First-principles data

With r2SCAN meta-GGA, we obtain for cubic Ra₈Hg₄Sn₃Bi [Pm3̄m] a B0 of 25 GPa.
With r2SCAN meta-GGA, we obtain for monoclinic Zn₁₂(NH₂)₁₂ClF₁₁ [Cm] a heat of formation of -1.01 eV per atom.
With Boltzmann equation in PET-MAD, on a structure that the potential relaxed and DFT didn't, we obtain for monoclinic ZnPd₃O₇ [C2/m] (temperature: 300) an average phonon thermal conductivity at room temperature from Boltzmann transport with an ML potential of 17.20 W/mK, a lattice thermal conductivity along the most conductive direction at room temperature from the Boltzmann transport equation with a machine-learned potential of 26.79 W/mK, a lowest directional lattice thermal conductivity at room temperature from the Boltzmann transport equation with a machine-learning interatomic potential of 4.78 W/mK, an anisotropy factor κ_lat(max)/κ_lat(min) at room temperature from the BTE with MLIP force constants of 5.60, a mean phonon thermal conductivity κph at room temperature for isotopically pure material (Boltzmann transport, machine-learned force field) of 17.83 W/mK and an average fractional linewidth Γ/ω at room temperature from the phonon BTE with an ML potential of 1.00 %.
With HSE06 hybrid DFT, we obtain for monoclinic RaTaNbSe₄ [Pm] a mean atomic volume of 26.3 Å³ per atom.
With r2SCAN meta-GGA, we obtain for tetragonal Th₂NiC₂ [I4/mmm] a D_calc of 10.38 g cm⁻³, a crystal binding energy relative to isolated atoms of 6.80 eV per atom and a N(EF) of 0.26 per eV per atom.
In the lab, CuAlO2 (R-3m) shows a bulk modulus of 200 GPa (high-pressure X-ray diffraction). Calculations on 2H-copper aluminum oxide [P6₃/mmc] with r2SCAN+U yield a B0 of 185 GPa.
Calculations on orthorhombic Ba₂CuMoO₆ [Cmc2₁] with r2SCAN+U (remark: the magnetic order is undecided) yield a magnetic moment of 0.10 μB per atom.
In experiments on SrB2O4 (Pbcn), the volume is 12.26 Å³/atom (293 K, diffraction). Calculations on monoclinic strontium metaborate (SrB₂O₄) [C2] with r2SCAN meta-GGA yield a mean atomic volume of 12.3 Å³ per atom.
Calculations on half-Heusler LuNiBi [F4̄3m] (temperature: 300, bands: hse06, carriers: holes, doping: 19) with perturbation theory (r2SCAN) yield an ε∞ used in AMSET of 21.4.
Calculations on orthorhombic PbPoO₃ [Pna2₁] with r2SCAN+rVV10 yield a heat of formation of -1.16 eV per atom.
Calculations on CaAlON [P3m1] (temperature: 300) with Boltzmann equation in PET-MAD, on a structure that the potential relaxed and DFT didn't yield an off-diagonal share of the lattice thermal conductivity at room temperature in an MLIP-based BTE calculation of 1.00 %, a four-phonon scattering rate normalized to the total rate for heat-carrying phonons at room temperature (BTE with MLP force constants) of 3.0 %, a phonon MFP at 50% of cumulative κL at room temperature from the Boltzmann transport equation with an MLIP of 39.4 nm, a MLIP lattice thermal conductivity in the a direction at room temperature from the phonon BTE of 31.66 W/mK, a MLIP-BTE κl ∥ b at room temperature of 31.66 W/mK and a phonon thermal conductivity along the c axis at room temperature from the BTE with an ML potential of 28.79 W/mK.
Calculations on orthorhombic YGaH [Cmcm] with r2SCAN meta-GGA yield a D_calc of 5.58 g cm⁻³, an energy above the convex hull of competing phases of 40 meV atom⁻¹, a crystal binding energy relative to isolated atoms of 3.84 eV per atom and a N(EF) of 0.32 per eV per atom.
With PBE0, we obtain for LaZrNbO6 [P312] a static dielectric constant ε0 of 29.9.
With r2SCAN, for the best-conducting or the mean polarisation, we obtain for tetragonal La₂ZnGaN₂ [P4mm] (remark: above a zero of ε1 at 2.40 eV that is too damped to count) a lowest plasmon energy (best-conducting or mean polarization) of 12.67 eV.
Calculations on trigonal Nb₆V₃O₁₁ [P3̄m1] with PBEsol, on the structure from r2SCAN+U, of the electrons alone, at long wavelengths yield a refractive index calculated with the PBEsol functional of 4.564 and a birefringence Δn calculated with PBEsol of 0.411.
With r2SCAN+rVV10, we obtain for BaCeSb2 [R-3m] a heat of formation of -1.21 eV per atom.
With r2SCAN+U, quasi-harmonic to first order, we obtain for monoclinic Mo₂Si₂O₇ [C2/m] an orientation-averaged CLTE at room temperature calculated with r²SCAN+U of 1.8 ppm/K, a r²SCAN+U average coefficient of linear thermal expansion between 300 and 1000 K of 3.0 ppm/K, an average Grüneisen parameter at room temperature (r2SCAN+U) of 0.39 and a r2SCAN+U thermal pressure coefficient at room temperature of 0.92 MPa/K.
Calculations on tetragonal Ga₂SbP [I4̄2d] with HSE06 hybrid DFT yield a calculated smallest direct gap of 1.60 eV.
Calculations on tetragonal Hf₂Nb₂In [P4/nmm] with DFT (PBEsol) yield a magnetic moment of 0.00 μB per atom.
Calculations on CdZnSb2 [Pca21] with r2SCAN+rVV10 yield a D_calc of 6.63 g cm⁻³, an energy above the convex hull of competing phases of 2 meV atom⁻¹ and a crystal binding energy relative to isolated atoms of 2.20 eV per atom.
Calculations on cubic AgCu₃O₂ [I4₁32] (temperature: 600, bands: hse06, carriers: electrons, doping: 19) with phonons at Γ and the response to a field (r2SCAN+U) yield a zero-frequency dielectric constant ε(0) given to AMSET of 7.6 and an effective PO phonon energy ħω_PO of 31 meV.
With r2SCAN meta-GGA, we obtain for triclinic K₃Na₂AlGe₂S₈ [P1] a heat of formation of -1.12 eV per atom.
Calculations on orthorhombic tetrafluorophosphorane (PHF₄) [Cmcm] with the Bethe-Salpeter equation for an X-ray absorption spectrum (on r2SCAN's bands) yield a BSE-calculated cross-section σ at the first peak of the phosphorus K-edge NEXAFS spectrum of 0.58 Mb.
With Boltzmann equation in PET-MAD, on a structure that the potential relaxed and DFT didn't, we obtain for CsK2VSe4 [Pnma] (temperature: 300) an off-diagonal share of the lattice thermal conductivity at room temperature in an MLIP-based BTE calculation of 40.86 %, a four-phonon scattering rate normalized to the total rate for heat-carrying phonons at room temperature (BTE with MLP force constants) of 17.4 %, a phonon MFP at 50% of cumulative κL at room temperature from the Boltzmann transport equation with an MLIP of 7.9 nm, a MLIP lattice thermal conductivity in the a direction at room temperature from the phonon BTE of 0.36 W/mK, a MLIP-BTE κl ∥ b at room temperature of 0.31 W/mK and a phonon thermal conductivity along the c axis at room temperature from the BTE with an ML potential of 0.29 W/mK.